Calculated properties

According to HSE06@PBE, SnSi3O8 in #12 (ε_[010] = +2%, uniaxial) has a calculated direct gap E_g,dir of 4.803 eV.
At the SevenNet-l3i5+D3(BJ) (machine-learned potential) level, In2AlN3 in #44 (uniaxial [001] strain of -3.6%, laterally clamped) (remark: without LO-TO splitting) shows a highest Γ-point phonon frequency of 712 cm^-1.
According to PBE, InGaP2 in #156 has a calculated density of 4.338 g cm⁻³, a mean NN distance of 2.437 Å, a cell length a of 4.041 Å, a cell length c of 6.672 Å and an average distance from the P site to its 4 nearest neighbors of 2.485 Å.
According to optB88-vdW, InGaAl2Se6 in #146 ((0001) plane strained biaxially by -1.2%) has a mean atomic volume of 22.7 Å³ per atom.
According to PBE, SrRuO3 in Pm-3m (on the lattice of SrNbO3) has a mean NN distance of 2.198 Å and an average distance from the Ru site to its 6 nearest neighbors of 2.030 Å.
According to HSE06@PBE, HfZrO4 in #14 has a calculated energy band gap of 5.71 eV.
At the LDA level, RuFeSe4 in #10 shows a mean radius of the first coordination shell around the selenium site of 2.401 Å.
At the PBEsol level, ScCu2InO4 in P312 shows a directionally averaged hole effective mass (harmonic mean) of 2.610 mₑ.
At the PBEsol level, SnGeSeTe in #99 (ε_[100] = +3%, uniaxial) shows a cell length c of 6.147 Å, a calculated density of 6.055 g cm⁻³, a mean NN distance of 2.737 Å, a shortest Te–neighbor distance in the first coordination shell of 2.901 Å, a longest Te bond length in the first coordination shell of 3.117 Å and a ⟨ε_⊥⟩ of -0.853 %.
At the rSCAN level, fcc Cu (pressure: 2.5 GPa) shows a mean atomic volume of 11.4 Å³ per atom. When Cu (Fm-3m) at ambient pressure is measured, the volume is 11.50 Å³/atom (diffraction).
At the rigid-ion Morse (force field) level, MgSnO3 in #140 shows a mean atomic volume of 11.9 Å³ per atom.
At the r2SCAN level, LaRh2B2C in #139 shows a calculated energy band gap of 0.00 eV.
At the PET-MAD-S 1.6 (machine-learned potential) level, NbPF in Cmmm (-3.6% uniaxial strain along [010]) shows an E_strain of 19.88 meV atom⁻¹ and a longitudinal stress in uniaxial tension (+) or compression (−) of -10.62 GPa.
According to SevenNet-0 (machine-learned potential), BaZrS3 in #194 has an elastic modulus C11 of 68.70 GPa, an elastic modulus C12 of 35.92 GPa, an elastic modulus C13 of 19.03 GPa, an elastic modulus C33 of 96.94 GPa and an elastic modulus C44 of -11.31 GPa.
According to PBE, L12 Nb3Si has an average v_F of 2.978 10⁵ m/s.
According to PBEsol, NaLi2Sb in #225 has a lowest q = 0 optical phonon frequency ν_opt (minus sign if imaginary) of 142.7 cm^-1.